Simulation summary

| crystal | symmetry | experimental value | functional | remark | result |
|---|---|---|---|---|---|
| Pd<sub>2</sub>NbTi<sub>3</sub> | P4/mmm, no. 123 | - | r2SCAN | - | shortest Ti–Pd distance 2.71 Å; shortest Ti–Nb distance 2.76 Å |
| Zn<sub>2</sub>RhCa<sub>8</sub> | C2/m, no. 12 | - | r2SCAN | - | C46 2.6 GPa |
| Ni<sub>7</sub>Sr<sub>3</sub>B<sub>2</sub> | R-3m, no. 166 | - | r2SCAN | - | Ni 3d orbital occupancy per atom 8.9; DOS-weighted average of E − E<sub>F</sub> over occupied Ni 3d states -1.92 eV; B 2p orbital occupancy per atom 2.8; DOS-weighted average of E − E<sub>F</sub> over occupied B 2p states -4.11 eV |
| Sc3NbN4 | Cmmm | - | r2SCAN | - | C11 475 GPa; C12 118 GPa; C13 136 GPa; C22 503 GPa; C23 110 GPa; C33 477 GPa |
| VFeO<sub>4</sub> | Pnc2, no. 30 | - | r2SCAN+U | - | shortest V–O distance 1.71 Å; shortest Fe–O distance 1.99 Å |
| RhGaO<sub>3</sub> | Cmc2<sub>1</sub>, no. 36 | - | r2SCAN+rVV10 | - | ΔE<sub>f</sub> -1.5 eV atom⁻¹ |
| TiULiS<sub>4</sub> | Imma, no. 74 | - | r2SCAN | - | bare plasma frequency ω<sub>pl</sub> 0.78 eV; rms electron group velocity at E<sub>F</sub> 1.02 ×10⁵ m/s; ρ<sub>0</sub> × λ 95.9 ×10⁻¹⁶ Ω m²; lowest plasma frequency ω<sub>p</sub> 0.60 eV; plasma frequency along the direction where it is highest 0.89 eV; best-axis ρλ 79.7 ×10⁻¹⁶ Ω m² |
| Zn<sub>2</sub>Ag<sub>2</sub>Ba<sub>3</sub>Sb<sub>4</sub> | P-3m1, no. 164 | - | r2SCAN+rVV10 | - | shortest Ag–Sb distance 2.74 Å; shortest Zn–Sb distance 2.75 Å; shortest Ba–Sb distance 3.49 Å |
| Sn<sub>3</sub>In<sub>2</sub>Ba<sub>3</sub> | Cmcm, no. 63 | - | r2SCAN | - | Ba 5d contribution to N(E<sub>F</sub>) in states per eV per Ba atom 0.26; In 5s contribution to N(E<sub>F</sub>) in states per eV per In atom 0.029; In 5p contribution to N(E<sub>F</sub>) in states per eV per In atom 0.11; Sn 5s contribution to N(E<sub>F</sub>) in states per eV per Sn atom 0.020; Sn 5p contribution to N(E<sub>F</sub>) in states per eV per Sn atom 0.18 |
| CoCaF<sub>4</sub> | I4<sub>1</sub>/a, no. 88 | - | r2SCAN+U | elastically unstable | C16 41.8 GPa |
| Mg6RhPd | I4/mmm | - | r2SCAN | - | zz component of the Rh electric-field-gradient tensor in its principal axis system 1.40 ×10²¹ V/m²; asymmetry parameter of the electric field gradient at Rh 0.00; zz component of the Pd electric-field-gradient tensor in its principal axis system 5.13 ×10²¹ V/m²; asymmetry parameter of the electric field gradient at Pd 0.00; Pd quadrupolar coupling magnitude 81.9 MHz; position of the highest-frequency peak in the palladium NQR spectrum 24.6 MHz |
| BeSr<sub>2</sub>O<sub>3</sub> | Cmce, no. 64 | - | r2SCAN | - | E(VB) − E(VB−1) 0.00 eV |
| MgPdCuAu | F-43m | - | r2SCAN | - | interband imaginary permittivity ε″ at 0.5 eV 39; interband imaginary permittivity ε″ at 0.75 eV 9.3; interband imaginary permittivity ε″ at 1 eV 4.2; interband imaginary permittivity ε″ at 1.25 eV 2.8; interband imaginary permittivity ε″ at 1.5 eV 2.7; interband imaginary permittivity ε″ at 2 eV 7.3 |
| AgSnAsTe3 | P21/m | - | r2SCAN+rVV10 | - | energy above the convex hull 70 meV/atom; cohesive energy 2.94 eV atom⁻¹; ρ<sub>calc</sub> 6.70 g/cm3; ΔE<sub>f</sub> with SOC -0.064 eV atom⁻¹ |
| W<sub>2</sub>NCl<sub>9</sub> | P2<sub>1</sub>/c, no. 14 | - | r2SCAN+rVV10 | - | cohesive energy including spin-orbit coupling 3.75 eV atom⁻¹ |
| La7Zr | Fm-3m | - | r2SCAN | - | ΔE<sub>f</sub> 0.1 eV atom⁻¹ |
| AgMgEr | P-62m, no. 189 | - | r2SCAN | - | incompressibility 64 GPa |
| Ru<sub>2</sub>I<sub>3</sub>Br<sub>3</sub> | Pm, no. 6 | - | r2SCAN+rVV10 | - | interband imaginary permittivity ε″ at 0.5 eV 3.2; interband imaginary permittivity ε″ at 0.75 eV 2.9; interband imaginary permittivity ε″ at 1 eV 1.1; interband imaginary permittivity ε″ at 1.25 eV 1.1; interband imaginary permittivity ε″ at 1.5 eV 3.8; interband imaginary permittivity ε″ at 2 eV 5.4 |
| Ti<sub>8</sub>NiCu<sub>3</sub>S<sub>16</sub> | R3m, no. 160 | - | r2SCAN | - | electronic DOS at the Fermi energy 0.49 per eV per atom |
| BaMgS<sub>2</sub>O<sub>8</sub> | R-3, no. 148 | - | r2SCAN+SOC | - | energy separation of the spin-split valence bands 0.00 meV; valence-band spin-splitting coefficient α 0.00 eV Å; spin-splitting energy ΔE (CB) 0.00 meV; spin-splitting coefficient α for conduction electrons 0.00 eV Å |
| SrFeO3 | C2/m | - | r2SCAN+U | - | ⟨q<sub>Bader</sub>⟩(Sr) 1.65 e; ⟨q<sub>Bader</sub>⟩(Fe) 1.95 e; ⟨q<sub>Bader</sub>⟩(O) -1.20 e |
| PrSn3 | Pm-3m | - | r2SCAN | - | ratio of absorption cross-section to particle volume for a small sphere suspended in water at wavelengths of 400 to 700 nm 11 μm²/μm³; ratio of absorption cross-section to particle volume for a small sphere suspended in water at wavelengths of 700 to 1350 nm 2.8 μm²/μm³ |
| AcO<sub>2</sub>H<sub>2</sub>Cl | P2<sub>1</sub>/m, no. 11 | - | r2SCAN | - | ΔE<sub>f</sub> -2.3 eV atom⁻¹ |
| C<sub>8</sub>H<sub>5</sub>F | P2<sub>1</sub>, no. 4 | volume 10.87 Å³/atom (90 K, diffraction) | r2SCAN+rVV10 | - | cell volume per atom 10 Å³/atom |